BeZnS2 [P-4m2]; SCAN; hole conductivity effective mass (directional harmonic mean) 0.458 m_0
zinc tantalate [C2]; HSE; speed of sound (shear waves, polycrystal) 2.748 km/s; Debye characteristic temperature from elastic data 392.4 K
Mg₂AlSn [I4/mmm]; DFT-LDA; average volume per atom 20.5 Å³ per atom
Ba₂LaRuO₆ [R3̄], +1% uniaxial strain along [0001]; PET-OMat-S+D3(BJ) (machine-learned potential) (remark: not the ground state); average volume per atom 15.8 Å³ per atom; vs experiment: unstrained Ba2LaRuO6 (P-1): volume 15.59 Å³/atom (diffraction)
CdPtSn [F4̄3m]; PET-MAD-S 1.6 (machine-learned potential) (remark: without LO-TO splitting); ω_max(Γ) 136 cm^-1
Ca2AuO2Cl [R-3m]; r²SCAN; electron effective mass 0.58 m_0
Mo₂TiTe₆ [C2/m]; rev-vdW-DF2 (remark: doubtful); electronic DOS in a window of about ±0.2 eV centered on the Fermi energy 0.414 states/eV per atom
LiFeO₃ [R3̄]; MACE-MPA-0+D3(BJ) (machine-learned potential); lowest zone-center optical phonon frequency (negative if imaginary) 175.0 cm^-1
Fe6Co3SiGe2 [C2/m]; DFT-LDA (remark: doubtful: it includes the strain energy of another functional's geometry); mixing energy relative to Fe₂CoGe and Fe₂CoSi in the P4/mmm structure 7.125 meV per atom
Sn3SiGe4 [Cm], at 0.5 GPa; GGA-PBEsol; electronic DOS in a window of about ±0.2 eV centered on the Fermi energy 0.117 states/eV per atom
Sr2CuPbTe4 [P2/m]; optPBE-vdW; formation energy from the elements -0.83 eV per atom
Cs₃RbPd₂Te₄ [C2], at 2 GPa; DFT-LDA; average volume per atom 32.7 Å³ per atom
WPt₂S₆ [C2/m]; rVV10; calculated energy band gap 0.00 eV
BaCu2P4 [Fddd]; MACE-MPA-0 (machine-learned potential); lowest zone-center optical phonon frequency (negative if imaginary) -41.14 cm^-1
Si2GeSn [R3m], +0.8% biaxial strain in the (0001) plane; AM05; electronic DOS in a window of about ±0.2 eV centered on the Fermi energy 0.039 states/eV per atom
indium monoantimonide, +2.4% uniaxial strain along [001], other dimensions held; GGA-PBEsol; calculated energy band gap 0.00 eV; vs experiment: unstrained InSb (sphalerite, F-43m): band gap 0.18 eV (at Γ)
NaCl-type baria, +1.6% uniaxial strain along [001]; rigid-ion Morse (force field); average volume per atom 21.1 Å³ per atom
ThOsH₆ [R3̄m], +3% biaxial strain in the (10-10) plane, other dimensions held; GGA-PBEsol; lowest zone-center optical phonon frequency (negative if imaginary) 50.90 cm^-1; average high-frequency dielectric constant 9.455; long-wavelength index of refraction (isotropic average) 3.075
CdHgBi2As2 [Pm]; MACE-MPA-0 (machine-learned potential); average volume per atom 29.3 Å³ per atom
zinc-blende ZnO, +2.25% shear strain between [001] and [110]; r²SCAN; directionally averaged lattice thermal conductivity κ_L at room temperature 52.45 W/m·K; isotropic average of the lattice thermal conductivity tensor at room temperature in the absence of isotopic disorder 58.74 W/m·K; vs experiment: unstrained ZnO (wurtzite, P63mc): thermal conductivity 60 W/(m K) (300 K)
Zn₆Te₅Se [Cm]; PET-MAD-S 1.6 (machine-learned potential); K_0 49 GPa
In₂GaAlSe₄ [C2], +1.5% biaxial strain in the (001) plane; PET-MAD-S 1.6 (machine-learned potential) (remark: doubtful: it relaxed to a cell whose proportions differ from the given one's by over 8%); energy difference ΔE with respect to the unstrained lattice 1.755 meV per atom; average in-plane stress (tensile positive) 0.634 GPa
P₂Te₅ [Fdd2]; HSE; calculated energy band gap 1.00 eV
Cs₃Ag₂Cl₂Br₃ [I4/mmm], -1% uniaxial strain along [110]; HSE; calculated smallest valence-to-conduction band gap at the same k-point 3.927 eV
Hf₂Zr₂CN₃ [Pmm2]; GGA-PBEsol; bulk resistivity at room temperature 13.0 uOhm cm
VTiSiC₃ [P3m1], +2.4% shear strain between [11-20] and [1-100]; PET-OMAD-S (machine-learned potential); energy difference ΔE with respect to the unstrained lattice 1.942 meV per atom; shear stress σ_s 2.262 GPa
Cs2AgAs [Cmcm]; GGA-PBEsol (remark: doubtful); electron effective mass 0.37 m_0
RaMgPH [P3m1], +1% biaxial strain in the (0001) plane; PET-MAD-S 1.6+D3(BJ) (machine-learned potential); lowest zone-center optical phonon frequency (negative if imaginary) 107.2 cm^-1
BaGe2P2 [C2/m]; rVV10; average volume per atom 25.0 Å³ per atom; vs experiment: BaGe2P2 (P42mc): volume 24.66 Å³/atom (diffraction)
GaAlSe₃ [Cc]; GGA-PBEsol; average volume per atom 24.5 Å³ per atom
InGa₄P₂As₃ [R3m], -1.2% biaxial strain in the (0001) plane; r²SCAN (remark: without LO-TO splitting); ω_max(Γ) 379 cm^-1
cobalt disilicide [Cmce]; GGA-PBEsol; e-ph coupling constant 0.159; mean free path of electrons at room temperature 19.95 nm